Computed values

compound; symmetry; case; theory; remark; result; observed
Mg4SiGeO8; P3m1; -; PBEsol; -; "minimum optical phonon frequency ω_min at the Γ point (imaginary modes negative) 133.2 cm⁻¹; ⟨ε_∞⟩ 3.051; n_avg (long-wavelength limit, mean over directions) 1.747; Δn (n_e − n_o) 0.048"; -
HfPt2Cu; I4/mmm; -; HSE06; -; Debye temperature Θ_D from the average sound velocity 300.8 K; -
Ga4AlP4Sb; Imm2; -; PBEsol; -; mean atomic volume 21.7 Å³/atom; -
Ti4CuAgAl6; C2/m; -; r²SCAN; -; formation enthalpy -0.38 eV atom⁻¹; -
MgAl2O4 spinel; -; -1% uniaxial strain along [110]; MACE-MPA-0 (machine-learned potential); -; "E_strain 0.819 meV per atom; σ (uniaxial, tension positive) -2.734 GPa"; -
LaPdBi2; P4/nmm; -; MS2; doubtful: it includes the strain energy of another functional's geometry; formation enthalpy -0.79 eV atom⁻¹; -
BC8 Si; -; -1.2% uniaxial strain along [111]; vdW-DF3-opt1; -; computed E_g 0.00 eV; unstrained Si (Ia-3): band gap = 0.03 eV (far-infrared transmission)
CrRh; Pmma; at 6 GPa; r²SCAN; -; mean atomic volume 12.3 Å³/atom; -